| compound | space group | case | functional | volume [A^3/atom] | observed |
|---|---|---|---|---|---|
| InLiO | P4/mmm | - | PET-MAD-S 1.6 (machine-learned potential) | 13.2 | - |
| Ca2ZrTiO6 | I4/m | - | DFT-PBEsol | 12.0 | - |
| Ge5C | P3m1 | - | DFT (r2SCAN) | 19.2 | - |
| GaB5N4P2 | Cm | - | PBE+D3(BJ) | 12.4 | - |
| delta-MoN | P63mc | +1% biaxial strain in the (0001) plane | DFT-PBE | 10.3 | unstrained MoN (P63mc): volume = 10.01 Å³/atom (diffraction) |
| Co2Pd3Ni3Ge8 | Pm | biaxially strained by +1.6% in the (100) plane | SevenNet-0 (machine-learned potential) | 14.7 | - |
| Hf2Zr3N5 | C2/m | -1.2% biaxial strain in the (010) plane | DFT-PBEsol | 11.4 | - |
| Sr2GaAl2Ge | Pmm2 | - | DFT-PBEsol | 25.6 | - |
| 2H-CuInO2 | - | +1% [0001] uniaxial strain | AM05 | 13.7 | unstrained CuInO2 (R-3m): volume = 13.60 Å³/atom (diffraction) |
| TiMoSi4 | Amm2 | +1.6% [100] uniaxial strain | DFT-PBEsol | 13.8 | - |
| Mg3CuO4 | Pm-3m | +1% biaxial strain in the (001) plane | PET-OMat-S (machine-learned potential) | 9.7 | - |
| CsKClI | R3m | - | PET-MAD-S 1.6 (machine-learned potential) | 43.0 | - |
| Na2VFeO4 | C2 | - | PBE+U | 11.1 | - |
| Cd4Zn2S5Te | P3m1 | at 0.5 GPa | r2SCAN+D3(BJ) | 24.3 | - |
| ScGaAlN3 | I4mm | -1% biaxial strain in the (001) plane | revPBE | 10.1 | - |
| hexagonal NiSb | - | biaxially strained by +1% in the (0001) plane | DFT-PBEsol | 17.0 | unstrained NiSb (P63/mmc): volume = 17.28 Å³/atom (diffraction) |